Calculated properties

Compound	Symmetry	Case	measured	Theory	Remark	Result
Hf4RhCd	P4/mmm	-	-	PET-MAD-S 1.6 (machine-learned potential)	-	volume 20 Å³/atom
Hf2GeN4	P-3m1	-	-	TPSS	-	theoretical band gap 0.5 eV
BaAl2Cd2	I4/mmm	-	-	DFT-PBEsol	-	bulk modulus 49 GPa
Ta2NiIrPt2Zn2	C222	+1.6% equibiaxial strain in (001)	-	DFT (r2SCAN)	-	density of states within about 0.2 eV of the Fermi level 0.582 states/eV per atom; energy relative to the unstrained cell 9.393 meV/atom; mean in-plane stress, positive in tension 6.429 GPa
ScInGa2N4	P2/m	+3% uniaxial strain along [001]	-	PET-MAD-S 1.6+D3(BJ) (machine-learned potential)	-	energy relative to the unstrained cell 8.756 meV/atom; uniaxial stress, positive in tension 8.495 GPa
rutile GeO2	-	-0.75% equibiaxial strain in (110)	unstrained GeO2 (P42/mnm): volume = 9.22 Å³/atom (diffraction)	DFT-PBEsol	-	volume 9 Å³/atom
Cu2Sn2As3Sb	C2	-	-	hybrid DFT (HSE06)	doubtful: it includes the strain energy of another functional's geometry	energy of formation 0.0 eV/atom
Sn2Si2CGe3	Amm2	-3% [001] uniaxial strain	-	hybrid DFT (HSE06)	-	lowest optical phonon at the zone centre (negative if imaginary) 49.60 cm⁻¹
ordered In0.75Ga0.25Te	Cmcm	-	-	optB86b-vdW	doubtful: it includes the strain energy of another functional's geometry	energy of formation -0.3 eV/atom
MnRh2Ga	Fm-3m	-1.5% [001] uniaxial strain	-	DFT (r2SCAN)	without LO-TO splitting	top optical phonon 248 cm-1
V3Mo3Ge2	R32	-	-	LAK	-	energy of formation -0.3 eV/atom
Li5HF4	R-3m	-	-	RS-DDH	-	theoretical smallest direct gap 9.322 eV
Y2IrSi	Amm2	-	-	WC	-	density of states within about 0.2 eV of the Fermi level 0.680 states/eV per atom; mean Fermi velocity 3.136 10⁵ m/s
Rb2HCl	P4/mmm	-	-	PET-OMAD-S (machine-learned potential)	-	volume 32 Å³/atom
WNi2	Cmcm	-	-	hybrid DFT (HSE06)	without LO-TO splitting	top optical phonon 275 cm-1
GeS2	P3_121	-	GeS2 (I-42d): volume = 22.88 Å³/atom (diffraction)	hybrid DFT (HSE06)	-	volume 24 Å³/atom
Ba3Pd3Zn3GaSi2	Cm	-	-	DFT (r2SCAN)	doubtful	energy of mixing from BaPdZnGa and BaPdZnSi in the R3m structure 2.469 meV/atom
NaFeO3	R-3c	-	-	DFT (LDA)	not the ground state	net moment 0.0 μB/atom
BaSr2CaTe4	P2/m	+1% biaxial strain in the (100) plane	-	DFT-PBEsol	without LO-TO splitting	top optical phonon 165 cm-1
TiMo3	Fm-3m	-	-	hybrid DFT (HSE06)	-	theoretical band gap 0.0 eV
epsilon1-Cu3Ge	Pmmn	-	-	PET-OMAD-S (machine-learned potential)	-	lowest optical phonon at the zone centre (negative if imaginary) 86.78 cm⁻¹
La3FeRu2Co6	C2/m	-	-	DFT (r2SCAN)	-	energy of formation 0.0 eV/atom
Hg7Se4Te3	R3m	-	-	DFT-PBEsol	-	theoretical band gap 0.0 eV
Ti6ZnAs2	P-62m	-	-	hybrid DFT (HSE06)	-	elastic constant C33 183.2 GPa; elastic constant C44 97.69 GPa; Poisson's ratio (Hill average) 0.265; longitudinal speed of sound in a polycrystal 6.577 km/s; transverse speed of sound in a polycrystal 3.717 km/s; elastic Debye temperature 489.7 K
tau-MnAl	P4/mmm	-	MnAl (τ, P4/mmm): ordered moment = 1.94 μB (for Mn)	DFT-PBEsol	-	density of states within about 0.4 eV of the Fermi level 0.593 states/eV per atom; spin polarisation near the Fermi level -39.56 %; largest spin moment on one atom 2.289 μB
Cs2Zn2AsP	C2/m	-	-	DFT (LDA)	-	hole mass (harmonic mean over directions) 0.138 m_e; energy of mixing from CsZnP and CsZnAs in the P63/mmc structure 0.471 meV/atom
CaCdNH	P6_3mc	-	-	SevenNet-0 (machine-learned potential)	-	bulk modulus 52 GPa
SrZnO2	R-3m	+1.2% equibiaxial strain in (0001)	unstrained SrZnO2 (Pnma): volume = 13.90 Å³/atom (diffraction)	DFT (r2SCAN)	-	volume 19 Å³/atom
CsCl-type CoZr	-	-	-	DFT (LDA)	not the ground state	density of states within about 0.2 eV of the Fermi level 1.070 states/eV per atom; mean Fermi velocity 4.261 10⁵ m/s; largest spin moment on one atom 0.001 μB
scheelite-type BaWO4	-	initial space group C2/c	-	DFT-PBEsol	-	elastic constant C33 83.02 GPa; elastic constant C44 26.76 GPa; energy relative to the I41/a structure 0.000 meV/atom; Poisson's ratio (Hill average) 0.324; longitudinal speed of sound in a polycrystal 3.861 km/s; transverse speed of sound in a polycrystal 1.971 km/s
Mg3InGe8	R-3m	-	-	hybrid DFT (HSE06)	-	energy of formation 0.0 eV/atom
CdAlPS	R3m	-	-	MACE-MPA-0+D3(BJ) (machine-learned potential)	-	shear modulus (Hill average) 24.42 GPa; Young's modulus (Hill average) 66.44 GPa; elastic constant C11 122.5 GPa; elastic constant C12 59.91 GPa; elastic constant C13 54.16 GPa; elastic constant C33 131.1 GPa